First-principles data

Within r²SCAN and r²SCAN+rVV10, cubic BiCs₃O₃ in No. 198 is found to have a total (electronic + ionic) dielectric constant of 8.3. Within r2SCAN, Ag5(PO4)Se in P4/nmm is found to have a total (electronic + ionic) dielectric constant of 13.5. Within r2SCAN, wakefieldite (O₄VY) is found to have a total (electronic + ionic) dielectric constant of 11.2. Experimentally, it has a static permittivity of 11.03 (polycrystal, microwave TE01δ resonator). monoclinic Na₅O₅Ta in No. 15 was studied in r2SCAN, where its total (electronic + ionic) dielectric constant equals 7.0. Within r²SCAN+U and HSE06, hexagonal Co₃Mg₂O₈ in No. 186 is found to have a total (electronic + ionic) dielectric constant of 11.6. trigonal CsO₈P₂Sb in No. 147 was studied in r2SCAN, where its total (electronic + ionic) dielectric constant equals 6.4. Within r2SCAN, cubic antiperovskite Ca₃NSb is found to have a total (electronic + ionic) dielectric constant of 23.1. Within r2SCAN, cubic Ga₅Lu₃O₁₂ in No. 230 is found to have a total (electronic + ionic) dielectric constant of 13.2. Within r2SCAN, triclinic Rb₂UO₂Cl₄·2H₂O in No. 2 is found to have a total (electronic + ionic) dielectric constant of 5.6. rhombohedral Li₁₆N₈Nb₂O in No. 148 was studied in r2SCAN, where its total (electronic + ionic) dielectric constant equals 9.8. triclinic AsFS₅ in No. 1 was studied in r²SCAN and r²SCAN+rVV10, where its total (electronic + ionic) dielectric constant equals 6.3. Within r²SCAN+U and HSE06, triclinic CaMoO₆Y₂ in No. 1 is found to have a total (electronic + ionic) dielectric constant of 14.2. tetragonal Cu₂F₂SSr₂Te in No. 99 was studied in r2SCAN, where its total (electronic + ionic) dielectric constant equals 12.6. TlErP2Se6 in P21 was studied in r²SCAN and r²SCAN+rVV10, where its total (electronic + ionic) dielectric constant equals 12.5. hexagonal AlCa₃Na₃P₄ in No. 186 was studied in r2SCAN, where its total (electronic + ionic) dielectric constant equals 13.7. Within r²SCAN+U and HSE06, tetragonal AlO₆Sr₂W in No. 139 is found to have a total (electronic + ionic) dielectric constant of 21.7.